Simulation summary

We ran optB88-vdW on HfPt₃S₈ (P-3m1, no. 164) (+1.5% equibiaxial strain in (0001)) and found that its theoretical minimum direct band gap is 0.959 eV.
We ran optB88-vdW on lithium hexachlorozirconate (R-3, no. 148) and found that its softest optical mode frequency at q = 0 (negative if unstable) is 90.90 cm^-1.
We ran PBEsol on KLi₂LaP₂ (P-3m1, no. 164) and found that its elastic stiffness constant C13 is 17.35 GPa, its elastic stiffness constant C33 is 44.62 GPa, its elastic stiffness constant C44 is 22.49 GPa, its Poisson's ratio (Hill) is 0.181, its longitudinal wave speed cL in a polycrystal is 4.828 km/s and its polycrystalline transverse sound velocity is 3.013 km/s.
When KGaSSe (C2/m) is calculated with rVV10 (remark: doubtful), the mh* (harmonic average over directions) is 0.475 m₀.
We ran AM05 on gallium(III) antimonide (R-3m, no. 166) (+2% uniaxial deformation along [0001]) and found that its electronic density of states near the Fermi level (within about 0.2 eV) is 0.054 states/eV per atom, its E_strained − E_unstrained is 3.019 meV per atom and its longitudinal stress in uniaxial tension (+) or compression (−) is 1.772 GPa.
When YPt2Li (I4/mmm) is calculated with PBEsol, the softest optical mode frequency at q = 0 (negative if unstable) is 107.1 cm^-1.
When layered hexagonal MgMoN₂ (+0.8% uniaxial deformation along [11-20]) is calculated with PBEsol, the E_strained − E_unstrained is 0.857 meV per atom and the longitudinal stress in uniaxial tension (+) or compression (−) is 3.971 GPa.
We ran HSE06 on XA-type Fe₂CoSi (+0.75% equibiaxial strain in (001)) (remark: doubtful: the run may have ended in a false, metastable or unconverged electronic or spin state; without LO-TO splitting) and found that its top zone-centre optical mode is 341 cm^-1.
In the lab, MnSb2O6 (trigonal chiral P321) shows an ordered moment of 4.6 μB (for Mn, 2.6 K, neutron powder diffraction). We ran r2SCAN+SOC on PbSb2O6-type manganese(II) antimonate and found that its largest on-site spin moment is 4.591 μB and its largest magnitude of the atomic orbital moment μL is 0.001 μB.
We ran r²SCAN on PdGaO₂ (R-3m, no. 166) and found that its lattice constant a is 2.928 angstrom, its c lattice constant is 18.22 angstrom, its density is 7.663 g/cc and its average nearest-neighbor distance ⟨dNN⟩ is 1.984 angstrom.
We ran PET-OMat-S (machine-learned potential) on LaPdGe (I4₁md, no. 109) and found that its formation energy per atom is -0.9 eV per atom.
In the lab, unstrained MoRh (phase not stated) shows a band gap of 0 eV (a metal, no gap). When B19 MoRh (-1.2% uniaxial deformation along [010]) is calculated with HISS, the theoretical energy band gap is 0.0 eV.